Simulation summary

Lu2Mn2O7 (Fd-3m) was studied in DFT-PBEsol, where its bulk modulus equals 218 GPa.
Ta2NbN3 (P63/mmc) was studied in PET-OMat-S (machine-learned potential), where its volume equals 11.0 Å³ per atom.
An ultrathin sheet of WS2 (in-plane strain: -1.5%, biaxial) was studied in Stillinger-Weber (force field), where its lowest optical phonon at the zone centre (negative if imaginary) equals 277.7 cm⁻¹.
SrPbTi2O6 (P4/mmm) was studied in MACE-MPA-0+D3(BJ) (machine-learned potential), where its volume equals 12.2 Å³ per atom.
Within DFT-PBEsol, CdB2ZrO6 (R-3) ((0001) in-plane biaxial strain of -1%) is found to have a hole mass (harmonic mean over directions) of 1.148 m_e, an energy relative to the unstrained cell of 1.815 meV/atom and a mean in-plane stress, positive in tension of -2.600 GPa.
ordered Si0.625Ge0.375 (P-43m) was studied in revPBE, where its computed smallest direct gap equals 0.613 eV.
MnFeNi (Cm) (-1.5% uniaxial strain along [010]) was studied in DFT-PBE, where its longest distance from Fe to its first shell of neighbours equals 2.537 Å and its mean transverse strain equals 0.292 %.
Within DFT (LDA), Pt2AgCuAl12 (P3m1) (under 20 GPa pressure) is found to have a computed band gap of 0.00 eV.
Within HSE06@PBE, CdZnS2 (R3m) (-1.6% uniaxial strain along [0001]) is found to have a computed smallest direct gap of 2.368 eV.
Within DFT-PBEsol, Au2PbSnTe4 (I-4) is found to have a density of 7.283 g/cm³, a mean distance to the nearest neighbour of 2.777 Å, a lattice constant a of 6.493 Å, a lattice constant c of 13.31 Å and a mean distance from the Au site to its 4 nearest neighbours of 2.718 Å.
Within DFT-PBEsol, YTlBr4 (Cmmm) is found to have a hole mass (harmonic mean over directions) of 0.582 m_e.
Within SevenNet-0 (machine-learned potential), wurtzite AlAs (P63mc) (+3% biaxial strain in the (0001) plane, other dimensions held) is found to have an energy relative to the unstrained cell of 19.71 meV/atom and a mean in-plane stress, positive in tension of 4.110 GPa.
ordered Ga0.5Al1.5O3 (Cm) was studied in DFT-PBEsol, where its shortest distance from Al to its first shell of neighbours equals 1.763 Å and its longest distance from Al to its first shell of neighbours equals 2.015 Å.
anti-Ruddlesden-Popper Ca4Sb2O was studied in MACE-MPA-0 (machine-learned potential), where its volume equals 26.3 Å³ per atom. In experiments on it, the volume is 25.53 Å³/atom (diffraction).
Within PET-OMat-S (machine-learned potential), Fe3HgC (Pm-3m) (remark: without LO-TO splitting) is found to have a top optical phonon of 551 cm⁻¹.
CsFeS2 (Immm) (ε = +1.5% along [010], all other strain components zero) was studied in r2SCAN+rVV10 (remark: doubtful), where its mean electron mass equals 4.67 electron masses.
Ta2Ru3Al3 (Pmmm) was studied in PET-OMat-S (machine-learned potential), where its shear modulus (Hill average) equals 55.69 GPa, its Young's modulus (Hill average) equals 152.2 GPa, its Poisson's ratio (Hill average) equals 0.367, its longitudinal speed of sound in a polycrystal equals 5.090 km/s, its transverse speed of sound in a polycrystal equals 2.336 km/s and its elastic Debye temperature equals 316.5 K.
MgZn2O3 (Cm) ((010) in-plane biaxial strain of +1%) was studied in DFT-PBE, where its computed band gap equals 1.34 eV. Experiment gives MgZn2O3 (alloy, P63mc) a band gap of 3.99 eV (film, optical transmission).
Rb2Pt3S4 (Fmmm) was studied in r2SCAN+rVV10, where its computed band gap equals 1.57 eV.
ErNbO4 (I-4m2) was studied in MACE-MPA-0 (machine-learned potential) (remark: without LO-TO splitting), where its top optical phonon equals 643 cm⁻¹.
Within TPSS, Mn2PtGa (Pmmm) (remark: doubtful: it includes the strain energy of another functional's geometry) is found to have an energy of formation of -0.30 eV per atom.
Within DFT-PBEsol, Fe2C (Pnnm) (ferromagnetic) is found to have a net moment of 0.99 μB per atom. As measured, Fe2C (ε) has a saturation moment per atom of 1.15 μB.
ZrCrN2 (P-6) was studied in DFT-PBEsol (remark: doubtful), where its density equals 6.822 g/cm³, its mean distance to the nearest neighbour equals 2.027 Å, its lattice constant a equals 5.081 Å, its lattice constant c equals 5.594 Å and its mean distance from the Cr site to its 6 nearest neighbours equals 2.039 Å.
Within DFT-PBE, ordered GaP0.8As0.2 (I-4m2) is found to have a density of 4.250 g/cm³, a mean distance to the nearest neighbour of 2.398 Å, a lattice constant a of 3.927 Å, a lattice constant c of 27.75 Å and a mean distance from the Ga site to its 4 nearest neighbours of 2.404 Å.
SiGeO4 (Cmmm) was studied in DFT-PBEsol, where its density equals 5.286 g/cm³, its mean distance to the nearest neighbour equals 1.809 Å, its lattice constant a equals 6.062 Å, its lattice constant b equals 6.129 Å, its lattice constant c equals 2.785 Å and its mean distance from the Ge site to its 6 nearest neighbours equals 1.881 Å.
SrCd (Pm-3m) was studied in DFT-PBEsol, where its density of states within about 0.2 eV of the Fermi level equals 0.682 states/eV per atom and its mean Fermi velocity equals 5.799 10⁵ m/s.
Within PBE+D3, demicheleite-(Br) (BiSBr) ((100) in-plane biaxial strain of +1.5%) (remark: doubtful) is found to have a hole mass (harmonic mean over directions) of 0.974 m_e.
Y2ScAlO6 (P-6m2) was studied in DFT-PBEsol, where its lattice constant a equals 3.509 Å, its lattice constant c equals 11.72 Å, its density equals 4.593 g/cm³, its mean distance to the nearest neighbour equals 2.007 Å, its shortest distance from Sc to its first shell of neighbours equals 2.026 Å and its longest distance from Sc to its first shell of neighbours equals 2.056 Å.
α-CaF2 was studied in DFT (LDA), where its shear modulus (Hill average) equals 47.02 GPa, its Young's modulus (Hill average) equals 122.3 GPa, its elastic constant C11 equals 186.2 GPa, its elastic constant C12 equals 60.37 GPa and its elastic constant C44 equals 38.64 GPa. When it is measured, the shear modulus is 42.5 GPa (fluorite), the Young's modulus is 96 GPa, the C11 is 164.4 GPa (cubic, single crystal, 298 K), the C12 is 44.62 GPa (single crystal, 295.5 K) and the C44 is 33.83 GPa (single crystal, 300 K).
Within DFT-PBE, Hf3Ni2Ge3 (Cmcm) is found to have a largest spin moment on one atom of 0.000 μB.
Au2BiScO4 (P-3m1) (-0.75% biaxial strain in the (0001) plane) was studied in DFT-PBEsol, where its energy relative to the unstrained cell equals 0.733 meV/atom and its mean in-plane stress, positive in tension equals -0.886 GPa.
Within GW (G0W0@PBE), ordered Si0.5Ge0.5 (P3m1) ((0001) in-plane biaxial strain of +2%) is found to have a computed smallest direct gap of 0.635 eV.